We ran HSE on orthorhombic perovskite NaO3Ta (No. 62) and found that its calculated smallest direct gap is 4.093 eV. As measured, it has a band gap of 4.0 eV (orthorhombic perovskite).

When a 2D slab of monoclinic Se4SnTa (No. 10) (2 monolayers) is calculated with PBE+D3(BJ), the cleavage energy is 0.46 J/m².

When a neutral Si vacancy (next to 1 Ge and 3 Si) in GeSi3 (C2/m) (32-atom cell) is calculated with LDA (remark: doubtful: a label or description may not fit the structure that was computed), the mean outward shift of the defect site's first shell of neighbours is -0.555 Å and the largest shift of a host atom is 1.903 Å.

We ran PBE0@PBE on the (11-20) surface of GaAlO3 (R-3) (9.9 Å film) and found that its calculated smallest direct gap is 4.678 eV. When GaAlO3 (alloy, R-3c) is measured, the band gap is 6.45 eV (film, XPS energy-loss onset).

When the orthorhombic CoNiRuSi6(100) surface (No. 44) (3.8 Å thick film) is calculated with GGA-PBE, the surface energy is 1.38 J/m².

When a sulfur-for-phosphorus substitution in zinc blende GaP (No. 216) (1/16 substitution) is calculated with GGA-PBE, the lattice constant a is 5.530 Å, the mean distance from the doped site to its 4 nearest neighbours is 2.478 Å and the change in volume per atom is 1.077 %.

We ran GGA-PBEsol on orthorhombic BCr (No. 63) and found that its density of states within about 0.4 eV of the Fermi level is 0.676 states/eV per atom.

When the (100) surface of GaAlAs2 (Pmn21) (10.1 Å film) is calculated with LDA, the electron affinity is 4.56 eV.

We ran PBE+D3(BJ) on Ga2TeSe (R3m) and found that its volume is 27.2 Å³ per atom.

When the (010) surface of orthorhombic CsPbBr3 (Pnma) (9.1 Å film) is calculated with GGA-PBEsol, the ionization energy is 5.92 eV. Measurements on CsPbBr3 (orthorhombic perovskite, Pnma) find an ionisation energy of 6.53 eV (film, UPS with fitted band onset).

When a (100) film of WP (about 11 Å thick) is calculated with revPBE, the work function is 4.80 eV.

When α-cristobalite GeO2 is calculated with PET-MAD-S 1.6 (machine-learned potential), the volume is 14.7 Å³ per atom. As measured, GeO2 (P42/mnm) has a volume of 9.22 Å³/atom (diffraction).

We ran PBEsol+D3(BJ) on a 2D slab of rhombohedral InSSbTe2 (No. 160) (1-layer-thick film) (remark: doubtful) and found that its electron affinity is 5.20 eV.

When a neutral vacant oxygen site (site 3 of 3) in monoclinic ordered Ge0.25Si0.75O2 (No. 12) (36 atoms per supercell, pure elements as reference) is calculated with MACE-MPA-0 (machine-learned potential), the formation energy is 5.81 eV.

We ran LDA on a sheet of PbSe (Cmcm) (2 layers) and found that its ionization energy is 4.75 eV.

We ran r²SCAN on a (001) thin film of LuS (around 11 angstroms thick, outermost lutetium swapped out for yttrium) and found that its density of states within about 0.2 eV of the Fermi level is 0.392 states/eV per atom.

We ran rev-vdW-DF2 on trigonal ordered MoSe0.5Te1.5 (No. 156) and found that its calculated widest gap near the Fermi level is 0.618 eV and its calculated gap between filled and empty levels is 0.618 eV.

We ran PBE+D3(BJ) on the (100) surface of AgAl3 (C2/m) (14.3 Å film) (remark: doubtful: the k-mesh, or the interpolation on it, may be too coarse) and found that its density of states within about 0.2 eV of the Fermi level is 0.406 states/eV per atom.

When monoclinic Al2InN4Y (No. 10) is calculated with LDA, the hole mass (harmonic mean over directions) is 0.543 m_e.

We ran WC on the zinc blende Si0.5Ge0.5(110) surface (H-terminated 6.0 Å slab) and found that its electron affinity is 3.27 eV.

We ran PET-OMat-S (machine-learned potential) on the hexagonal Si2W(0001) surface (6.6 Å thick film) and found that its surface energy is 1.75 J/m².

We ran r²SCAN on a neutral Al-on-Rh antisite in LiRhAl2 (Fm-3m) (32-atom cell) and found that its density of states within about 0.4 eV of the Fermi level is 0.295 states/eV per atom.

When neutral silicon on the carbon site (site 2 of 5) in 15R-CSi (supercell of 40 atoms) is calculated with HSE06@PBE (remark: doubtful), the calculated widest gap near the Fermi level is 1.138 eV. Measurements on undoped CSi (15R, R3m) find a band gap of 3.0 eV (indirect).

When a (110) thin film of GaSb (roughly 11 angstroms thick) is calculated with HSE06@PBE, the calculated smallest direct gap is 1.150 eV.

We ran r²SCAN on monoclinic ordered Si0.5Sn0.5 (No. 8) and found that its volume is 26.9 Å³ per atom.

When rhombohedral F3H6LaY2 (No. 166) is calculated with GGA-PBEsol, the volume is 14.8 Å³ per atom.

When orthorhombic AuCu2Sn (No. 40) is calculated with PET-OMAD-S (machine-learned potential), the bulk modulus is 108 GPa.

When trigonal Al2H8Mg (No. 164) is calculated with SCAN, the calculated band gap is 5.15 eV.

We ran r²SCAN on a (001) thin film of CTa (roughly 11 angstroms thick) and found that its work function is 3.55 eV.

We ran GGA-PBE on orthorhombic GeSiTaTi (No. 59) and found that its volume is 15.9 Å³ per atom.

We ran r²SCAN on rhombohedral SSeW (No. 160) and found that its calculated smallest direct gap is 1.908 eV. As measured, SSeW (alloy, P63/mmc) has an optical gap of 1.77 eV (1 layer, micro-photoluminescence peak).

When orthorhombic AsPZr (No. 26) is calculated with GGA-PBEsol, the volume is 17.5 Å³ per atom.